DFT results

Q: What does GFN1-xTB (tight binding) give for Bi2Te (P4/nmm) (under 1 GPa)?
A: The V/N is 26.5 A^3/atom.

Q: What does DFT (PBE) give for VHfSi2 (Cmmm)?
A: The lowest zone-center optical phonon frequency (negative if imaginary) is 49.86 cm^-1.

Task: estimate the DFT (PBE) result for Ta5N6 (P6_3/mcm) (remark: doubtful).
Answer: electronic DOS in a window of about ±0.4 eV centered on the Fermi energy 0.281 states/eV per atom

Q: What does MACE-MPA-0 (machine-learned potential) give for TiZrSrBaO6 (Pmm2) (biaxially strained by +4.5% in the (001) plane, cell otherwise fixed)?
A: The elastic strain energy is 55.20 meV per atom and the ⟨σ∥⟩ (tension positive) is 12.35 GPa.

Task: estimate the DFT (PBE) result for TiCrCN (Cm) (uniaxial strain ∥ [010]: +3.6%).
Answer: lattice constant a 5.095 Å, b 3.131 Å, c-axis length 5.072 Å, ρ 5.505 g/cm^3, mean nearest-neighbour distance 2.066 Å and min. C–1NN distance 2.039 Å

Task: estimate the PBE+U result for HgFe3Rb4F12 (R-3m).
Answer: net magnetic moment μ 0.60 μB/atom

Task: estimate the PET-MAD-S 1.6 (machine-learned potential) result for Pt4GeHf (P-6m2).
Answer: elastic tensor component C44 18.42 GPa, νH 0.422, speed of sound (longitudinal, polycrystalline) 3.535 km/s, transverse sound velocity vt of the polycrystalline aggregate 1.302 km/s and θD from elastic constants 173.6 K

Q: What does revTPSS give for TeSe (P6_3mc) (remark: doubtful: it includes the strain energy of another functional's geometry)?
A: The E_form is 0.34 eV/atom.

Task: estimate the optB88-vdW result for CrSBr (Pmmn) (spins ferromagnetic).
Answer: V/N 21.9 A^3/atom

Task: estimate the DFT (r2SCAN) result for AlMn2As3 (P-6m2).
Answer: electronic DOS in a window of about ±0.2 eV centered on the Fermi energy 0.360 states/eV per atom, spin polarization P close to the Fermi level 8.74 % and largest local magnetic moment (spin contribution) 3.499 Bohr magnetons

Task: estimate the DFT-LDA result for BAs (P63/mmc).
Answer: V/N 17.6 A^3/atom
Experiment gives BAs (F-43m) a volume of 13.63 Å³/atom (diffraction).

Task: estimate the rev-vdW-DF2 result for InBN2 (P-6m2) (remark: without LO-TO splitting).
Answer: highest optical phonon frequency at Γ 884 cm^-1